Task: estimate the r²SCAN result for Na4CuPdF8 [No. 2] (+2.4% biaxial strain in the (001) plane).
Answer: maximum site-projected spin moment 0.760 Bohr magnetons, energy difference ΔE with respect to the unstrained lattice 3.231 meV per atom and mean in-plane normal stress in the tension-positive convention 1.623 GPa

Task: estimate the PBE result for SrLaFeO4 [No. 63] (remark: doubtful).
Answer: maximum site-projected spin moment 2.985 Bohr magnetons
When SrLaFeO4 (K2NiF4 type, I4/mmm) is measured, the ordered moment is 4.96 μB (single crystal, for Fe).

Q: What does r²SCAN give for TlMnF3 [No. 221] (+2.25% uniaxial strain along [001])?
A: The maximum site-projected spin moment is 4.579 Bohr magnetons, the energy difference ΔE with respect to the unstrained lattice is 1.796 meV per atom and the σ_uniaxial (tensile > 0) is 1.881 GPa.
In experiments on unstrained TlMnF3 (Pm-3m), the ordered moment is 4.9 μB (for Mn, neutron powder diffraction).

Task: estimate the r²SCAN result for KNa2VO3 [Pnma].
Answer: maximum site-projected spin moment 1.720 Bohr magnetons

Q: What does PBE give for MgNiO2 [No. 12] (+1.5% biaxial strain in the (001) plane) (remark: doubtful)?
A: The maximum site-projected spin moment is 1.451 Bohr magnetons, the energy difference ΔE with respect to the unstrained lattice is 4.217 meV per atom and the mean in-plane normal stress in the tension-positive convention is 4.668 GPa.

Task: estimate the r²SCAN result for KCoMo2O8 [No. 12].
Answer: maximum site-projected spin moment 3.100 Bohr magnetons

Q: What does SCAN give for MoVS2Se2 [No. 187] (+1.2% biaxial strain in the (0001) plane)?
A: The maximum site-projected spin moment is 1.111 Bohr magnetons.

Q: What does LDA give for β-TiBr3?
A: The maximum site-projected spin moment is 0.152 Bohr magnetons.

Q: What does PBE give for perovskite RbMnF3 [Pm-3m] (+0.8% biaxial strain in the (001) plane)?
A: The maximum site-projected spin moment is 4.411 Bohr magnetons, the energy difference ΔE with respect to the unstrained lattice is 0.287 meV per atom and the mean in-plane normal stress in the tension-positive convention is 0.842 GPa.

Task: estimate the HSE06 result for cubic K2MnF6 (on the lattice of Rb2MnF6).
Answer: maximum site-projected spin moment 2.900 Bohr magnetons

Q: What does PBE+U give for Sb4FeAl7O18 [No. 3]?
A: The maximum site-projected spin moment is 4.300 Bohr magnetons.

Task: estimate the HSE06 result for LiScMn2O4 [No. 47].
Answer: maximum site-projected spin moment 3.430 Bohr magnetons